Simulation summary

At the r²SCAN+rVV10 level, smirnite (Bi2O2(TeO3)) shows a ΔE_hull of 0.0 meV per atom, a cohesive energy of 4.06 eV/atom, a density of 7.97 g/cc and a formation energy per atom including spin-orbit coupling of -1.205 eV/atom. In experiments on Bi2O2(TeO3) (Aem2), the density is 7.78 g/cm³ (smirnite, specific gravity).

At the r2SCAN level, the (001) surface plane of RhSnS in P21/c, monoclinic (terminated by Sn over RhS) shows a mean of the two principal surface stresses (tension positive) of 0.3 N/m.

According to r²SCAN with HSE06 band edges, Li in an interstitial position (Li_i) in beta-Cs2SO4 (remark: further charges may be stable) has a (0/+) thermodynamic transition level above the valence band edge of 4.93 eV and a (0/+) thermodynamic transition level below the conduction band edge of 2.09 eV.

At the r2SCAN level, the Al-Mo pair (Al_In–Mo_In) in bixbyite In2O3 in Ia-3, cubic shows a lowest obtained energy ΔE_min at 5.08 Å defect spacing and charge +3, measured from the closest-pair configuration of 0.38 eV and a lowest obtained energy ΔE_min at 5.13 Å defect spacing and charge +3, measured from the closest-pair configuration of 0.34 eV.

At the r2SCAN level, the (100) surface plane of AgAlGeO4 in I-4, tetragonal (terminated by a half layer of O over O) shows a surface energy γ of 1.22 J/m².

At the r2SCAN level, the (110) surface plane of Eu3Al2P4 in C2/c, monoclinic (terminated by AlP over Eu) shows a surface energy γ of 0.88 J/m².

At the HSE06 level, the (100) surface plane of BaCuSeF in P4/nmm, tetragonal (terminated by BaCuSeF over BaCuSeF, from the bulk band edges) shows an ionisation energy of 3.76 eV. When BaCuSeF (P4/nmm) is measured, the ionisation energy is 5.17 eV (film, XPS/UPS).

At the r2SCAN level, the (311) surface plane of In3S4 in Fd-3m, cubic (terminated by a half layer of In over 3 S) shows a mean of the two principal surface stresses (tension positive) of 1.2 N/m.